Computed values

1. Be2SiC2 (P-4m2): r2SCAN bulk elastic modulus 218 GPa
2. scheelite-type NaReO4: r2SCAN bulk elastic modulus 32 GPa
3. CaSc2HfTe6 (C2/m): r²SCAN+rVV10 bulk elastic modulus 31 GPa
4. Ta2SbSe2 (P21/m): r²SCAN+rVV10 bulk elastic modulus 89 GPa
5. Sc3Hf2Sn3 (Cmcm): r2SCAN bulk elastic modulus 95 GPa
6. V2O5 (P-4m2): r2SCAN bulk elastic modulus 71 GPa [experiment: V2O5 (Pmmn): bulk modulus 50 GPa]
7. Zr4SiC2 (Cmcm): r2SCAN bulk elastic modulus 168 GPa
8. La7YZr6N14 (R-3): r2SCAN bulk elastic modulus 182 GPa
9. OsAlSb (Cmce): r²SCAN+rVV10 bulk elastic modulus 132 GPa
10. Y3Si2N (P4/mbm): r2SCAN bulk elastic modulus 103 GPa
11. ScPt5Ga2 (P4/mmm): r2SCAN bulk elastic modulus 208 GPa
12. Th2Ir2In (Cmmm): r2SCAN bulk elastic modulus 113 GPa
13. MgAu2 (I4/mmm): r2SCAN bulk elastic modulus 108 GPa
14. NbNi6IrPt3ZnAl8 (Imm2): PBEsol bulk elastic modulus 193 GPa
15. MgBeAl3BO8 (Pmn21): r2SCAN bulk elastic modulus 203 GPa
16. MgPtO2(OH)2 (C2/m): r2SCAN bulk elastic modulus 110 GPa
17. Cu3As (Pm-3m): r2SCAN bulk elastic modulus 139 GPa
18. PbNi2V2O8 (R-3): r²SCAN+U bulk elastic modulus 89 GPa
19. TiMoGa6 (I41/amd): r2SCAN bulk elastic modulus 133 GPa
20. Na3GaSiO5 (Pna21): r2SCAN bulk elastic modulus 60 GPa
21. SrIrO3 (Cmmm): r2SCAN bulk elastic modulus 166 GPa [experiment: SrIrO3 (Pnma): bulk modulus 187.1 GPa]
22. SrLaNiCuGe2N2 (Pmm2): PBEsol bulk elastic modulus 114 GPa
23. CuMg11Ni12O24 (C2/m): r²SCAN+U bulk elastic modulus 189 GPa
24. Hf2AsTe (P63/mmc): r2SCAN bulk elastic modulus 106 GPa